DFT-HSE06 run on TiGeO₄ (C2/m) finished: volume = 10.8 Å³ per atom
SOGGA11 run on ScSbSe (I4/mmm), on the lattice of ScAsSe (remark: doubtful: the k-mesh, or the interpolation on it, may be too coarse) finished: density of states within about 0.2 eV of the Fermi level = 0.111 states/eV per atom
r2SCAN+rVV10 run on AlIn₄As₂Sb₃ (Cm) finished: formation energy = -0.26 eV per atom
DFT-r2SCAN run on AgNO₃ (R3̄c) finished: volume = 13.1 Å³ per atom [experimental value: AgNO3 (Pbca): volume = 12.97 Å³/atom (diffraction)]
DFT-r2SCAN run on Mg₂Na₂PAs (P4mm) finished: mean lattice thermal conductivity at 300 K = 1.881 W/(m K), lattice thermal conductivity across the c axis at 300 K = 2.160 W/(m K), lattice thermal conductivity along the c axis at 300 K = 1.321 W/(m K), mean lattice thermal conductivity at 300 K with a single isotope of each element = 1.906 W/(m K)
rMS-RPBEl run on ZnAgTi₄ (P4/mmm) (remark: doubtful: it includes the strain energy of another functional's geometry) finished: formation energy = -0.14 eV per atom
DFT (LDA) run on AlPdCuZr (F4̄3m) finished: formation energy = -0.63 eV per atom
DFT-HSE06 run on GaZnAsS (R3m) finished: volume = 21.5 Å³ per atom
DFT-r2SCAN run on AlAu₂ (C2/m) finished: lattice constant a = 10.14 Å, lattice constant b = 3.422 Å, lattice constant c = 6.313 Å, density = 13.62 g/cm³, mean distance to the nearest neighbour = 2.563 Å, β of the conventional cell = 110.4 °
DFT-PBEsol run on BiLi₂K (Pmmn) finished: formation energy = -0.50 eV per atom
PET-OMAD-S (machine-learned potential) run on Zn₅Se₃Te₂ (C2/m) finished: lowest optical phonon at the zone centre (negative if imaginary) = 10.07 cm⁻¹
DFT (LDA) run on Cu2CdSnSeTe3 (Cm), +3% uniaxial strain along [010], other dimensions held finished: density of states within about 0.2 eV of the Fermi level = 0.056 states/eV per atom, energy relative to the unstrained cell = 6.949 meV/atom, uniaxial stress, positive in tension = 2.633 GPa